Crystal	Symmetry	System	Functional	Remark	Highest Γ-point phonon frequency [cm^-1]	measured
rhombohedral Cd2SSe	No. 160	-	Stillinger-Weber (force field)	without LO-TO splitting	363	-
tetragonal SiZrCN	No. 123	-	PBE	without LO-TO splitting	593	-
PbAl2SnO6	R32	-	MACE-MPA-0 (machine-learned potential)	without LO-TO splitting	726	-
orthorhombic PbSnSSe	No. 25	-0.75% (001) biaxial strain	PBE	without LO-TO splitting	161	-
tetragonal PbTiO3	P4mm	on the lattice of BaTiO3	PBE	without LO-TO splitting	672	unstrained PbTiO3 (tetragonal perovskite, P4mm): highest zone-centre phonon 626.8 cm⁻¹ (ceramic, 300 K, unpolarised Raman)
hexagonal ZrCrN2	No. 187	-	PBE	without LO-TO splitting	607	-
Cs2SnI6	Fm-3m	-0.5% biaxial strain in the (110) plane	MACE-MPA-0 (machine-learned potential)	without LO-TO splitting	149	-
trigonal In5BN6	No. 156	-	PET-MAD-S 1.6 (machine-learned potential)	without LO-TO splitting	1214	-
wurtzite indium phosphide	No. 186	+2% biaxial (0001) strain at constant perpendicular cell length	PBEsol	without LO-TO splitting	315	InP (F-43m): highest zone-centre phonon 304 cm⁻¹ (at room temperature, by Raman scattering, on a single crystal)
BiInBr6	-	free-standing 2D crystal	PET-MAD-S 1.6+D3(BJ) (machine-learned potential)	without LO-TO splitting	202	-
wurtzite zinc telluride	No. 186	-	PBE+D3(BJ)	without LO-TO splitting	188	ZnTe (F-43m): highest zone-centre phonon 176.8 cm⁻¹ (inelastic neutron scattering at room temperature)
cubic potassium tantalate	No. 221	[110] axis strained uniaxially by +1.5%	PBEsol	without LO-TO splitting	533	unstrained KTaO3 (cubic perovskite, Pm-3m): highest zone-centre phonon 838 cm⁻¹ (232 K, infrared reflectance)